DFT results

In the lab, Rb2WCl6 (Fm-3m) at ambient pressure shows a volume of 27.42 Å³/atom (293 K, diffraction). MACE-MPA-0 (machine-learned potential) gives Rb2WCl6 (Fm-3m) (at 0.5 GPa) a volume per atom of 29.3 A^3/atom.